InGa2As3 in Imm2, orthorhombic / mBJ / calculated min. direct gap: 1.044 eV
Rb2PoBr6 in I4/m, tetragonal / r²SCAN0+SOC / calculated min. direct gap: 3.587 eV
Be2Ge2P3Sb in C2 / DD-r²SCANH / calculated min. direct gap: 1.451 eV
K2GaYO4 in P2/m, monoclinic, using the K2GaInO4 cell parameters / hybrid DFT (HSE06) / calculated min. direct gap: 4.604 eV
GaIn2AlN4 in Cmmm, orthorhombic, using the ScIn2AlN4 cell parameters / B1WC / calculated min. direct gap: 1.425 eV
ScZnAlO4 in Imma, orthorhombic, using the ScZnGaO4 cell parameters / r²SCAN+D3(BJ) / calculated min. direct gap: 3.938 eV
MgZn2O3 in I-4m2, tetragonal, under an applied pressure of 10 GPa / hybrid DFT (HSE06) / calculated min. direct gap: 3.363 eV; vs experimental value: MgZn2O3 (alloy, P63mc): band gap 3.99 eV (film, optical transmission)
GaAl2Bi3 in Imm2, orthorhombic / M11 / calculated min. direct gap: 2.754 eV
InGa3P3As in Amm2, orthorhombic / DFT (LDA) / calculated min. direct gap: 0.715 eV
CaHOF in R3m, rhombohedral, under biaxial strain of +0.8% in the (0001) plane / optB88-vdW / calculated min. direct gap: 4.807 eV
zinc telluride in P63mc, hexagonal, under an applied pressure of 1 GPa / evGW0@r²SCAN / calculated min. direct gap: 2.654 eV; vs experimental value: ZnTe (F-43m) at ambient pressure: band gap 2.26 eV (298 K)
Hf3Zr2S6Se4 in P3m1, at 0.5 GPa / HISS / calculated min. direct gap: 1.824 eV